DFT results

1. HfO₂ [No. 29]: vdW-DF cell volume per atom 11.7 Å³/atom [lab value: HfO2 (P21/c): volume = 11.53 Å³/atom (diffraction)]
2. ZrOTe [F-43m]: DFT (PBE) cell volume per atom 21.6 Å³/atom
3. ordered Ge₀.₅Sn₀.₅S₀.₅Te₀.₅ [No. 123], external pressure of 2 GPa: DFT (PBE) cell volume per atom 25.9 Å³/atom
4. HfZr3O8 [Pmm2], +2% biaxial strain in the (010) plane: DFT (PBEsol) cell volume per atom 11.4 Å³/atom